DFT results

| compound | symmetry | system | measured | method | result |
|---|---|---|---|---|---|
| B6C | Cmcm | - | - | DFT (r2SCAN) | bulk modulus 222 GPa |
| nickel(IV) oxide (NiO₂) | Pnma, No. 62 | gap: G0W0, wavelength: 365, period: 100, width: 30, height: 150 | - | r²SCAN with the gap of G0W0 from r²SCAN, with independent particles | film's refractive index n at 365 nm 3.27; film's extinction coefficient k at 365 nm 2.94 |
| fluorite-type LaH2 | Fm-3m | - | formation enthalpy -210 kJ/mol | DFT (r2SCAN) | energy of formation -0.7 eV/atom |
| K₁₄TlY₁₀Sc₅S₃₀ | C2/m, No. 12 | - | - | DFT (r2SCAN) | net moment 0.0 μB/atom |
| ScIr(BO3)2 | R-3 | (01-12) surface | - | DFT (r2SCAN) | surface energy 1.5 J/m2 |
| CuAsS | Pnma, No. 62 | temperature: 300 | - | Boltzmann equation in PET-MAD, on a structure that the potential relaxed and DFT didn't | mean lattice thermal conductivity at 300 K by the Boltzmann equation in a learned potential 7.50 W/(m K); lattice thermal conductivity in its best direction at 300 K by the Boltzmann equation in a learned potential 9.22 W/(m K); lattice thermal conductivity in its worst direction at 300 K by the Boltzmann equation in a learned potential 5.98 W/(m K); ratio of the best direction's lattice thermal conductivity to the worst's at 300 K by the Boltzmann equation in a learned potential 1.54; mean lattice thermal conductivity with one isotope of each element at 300 K by the Boltzmann equation in a learned potential 7.54 W/(m K); mean width of the phonons, as a share of their frequency, at 300 K by the Boltzmann equation in a learned potential 2.17 % |
| LiGaN | P-3m1, No. 164 | - | - | hybrid DFT (HSE06) | complexity factor of the holes in HSE06 8.7; hole mass in HSE06, in the lightest direction 0.20 mₑ; hole mass in HSE06, in the heaviest direction 7.80 mₑ; least vertical distance from the holes' band to the next, near its edge, in HSE06 0.88 eV; assured complexity factor of the holes in HSE06 7.6; assured density-of-states mass of the holes in HSE06 2.07 mₑ |
| ordered Hf₀.₂₅Zr₀.₅Ti₀.₂₅Hg | P4/mmm, No. 123 | - | - | DFT-PBEsol | shear modulus 45 GPa; Young's modulus 120 GPa |
| Ag₂BeSiO₄ | P1, No. 1 | temperature: 300 | - | hybrid DFT (HSE06) | lattice thermal conductivity along c at 300 K by the Boltzmann equation in HSE06 2.08 W/(m K) |
| Ca₅In₂Sb₂P₄ | Pbam, No. 55 | - | - | hybrid DFT (HSE06) | theoretical least direct gap 0.43 eV |
| LaCuO3 | P21/c | - | - | r²SCAN+U | shear modulus 23 GPa; Young's modulus 64 GPa |
| AgAs₂ | C2/m, No. 12 | - | - | hybrid DFT (HSE06) | density 6.05 g/cm³; energy above competing phases 119 meV/atom |
| Cs₂BaPbV₂O₈ | P2₁, No. 4 | - | - | hybrid DFT (HSE06) | theoretical band gap 5.2 eV |
| GeAs2Te4 | R-3m | - | - | r²SCAN+rVV10 | volume 28 Å³/atom |
| CaYC | R3m, No. 160 | spin-orbit: if heavy | - | phonons alone in r²SCAN, at 300 K | phonon-limited resistivity at 300 K in r2SCAN, with any correction for spin-orbit coupling 25.91 μΩ cm; mean free path of electrons at 300 K in r2SCAN, with any correction for spin-orbit coupling 12.9 nm |
| Ga2Ge2SeS | R3m | - | - | r²SCAN+D4 | volume 23 Å³/atom |
| ScMnCo4Al2 | I41/amd | (105) surface | - | DFT (r2SCAN) | surface energy 2.3 J/m2 |
| CoSn₃F₃ | R3m, No. 160 | - | - | r²SCAN+rVV10 | volume 17 Å³/atom |
| MnAlSi | P4/nmm | (001) surface | - | DFT (r2SCAN) | work function 4.8 eV |
| Sc₄N₃ | R-3m, No. 166 | - | - | DFT (r2SCAN) | largest atomic moment 0.11 μB; magnetisation 0.00 T; size of the spin polarisation at Fermi level 0.00 %; lead of parallel spins over the best other order -30 meV per magnetic atom |
| stannite Cu₂HgSiTe₄ | - | (103) face | - | DFT (r2SCAN) | surface energy 0.4 J/m2 |
| NaY₂Mg₂AsS₄ | C2/m, No. 12 | - | - | DFT (r2SCAN) | energy of formation -1.8 eV/atom |
| Be₂Al | Fd-3m, No. 227 | - | - | DFT (r2SCAN) | energy of formation 0.1 eV/atom |
| Ag₃Sb₃Te₂ | P4/mmm, No. 123 | - | - | DFT (r2SCAN) | net moment 0.0 μB/atom |
| ScIr₃H | Pm-3m, No. 221 | gap: HSE06, wavelength: 365, period: 100, width: 30, height: 150 | - | Meep, on r²SCAN | wire-grid extinction ratio at 365 nm 46.3 dB; wire-grid transmittance at 365 nm 60 % |
| CsHgScSe₃ | Cmcm, No. 63 | - | - | HSEsol | theoretical least direct gap 2.23 eV; theoretical band gap with spin-orbit coupling 2.13 eV; density 5.92 g/cm³; energy above competing phases 29 meV/atom |
| MoTe₃O₉ | P31c, No. 159 | - | - | r²SCAN+rVV10, Reuss's bound at 300 K | Reuss bulk modulus at 300 K by r2SCAN 48.1 GPa |
| SiSeS | I-42d, No. 122 | - | - | Meep, on r²SCAN with the gap of HSE06 | wire-grid extinction ratio at 193 nm 32.5 dB; wire-grid transmittance at 193 nm 30 % |
| 3R-silver gallate | - | carriers: electrons | - | full matrix elements in PBEsol, on HSE06's bands | electron mobility from full matrix elements 310 cm²/(V s) |
| Pb₅Cu₂Se₆ | R-3m, No. 166 | - | - | HSEsol | volume 25 Å³/atom |
| mercury(II) telluride (HgTe) | Pnnm, No. 58 | - | HgTe (F-43m): volume 33.85 Å³/atom (diffraction) | r²SCAN+rVV10 | volume 33 Å³/atom |
| TlScSe₂ | P6₃/mmc, No. 194 | temperature: 900, bands: hse06, carriers: electrons, doping: 19 | - | AMSET without the carriers' screening of phonons (r²SCAN's bands fitted to HSE06's, with spin-orbit coupling) | mobility of electrons at 900 K by AMSET 3 cm²/(V s); mobility of electrons at 900 K by AMSET along the second-best axis 3 cm²/(V s); share of polar phonons in the pure crystal's scattering of electrons at 900 K 95 %; rate at which polar phonons scatter electrons in the pure crystal at 900 K 447.3 per ps; mobility with 10¹⁹ electrons per cm³ at 900 K by AMSET 3 cm²/(V s); conductivity with 10¹⁹ electrons per cm³ at 900 K by AMSET 4 S/cm |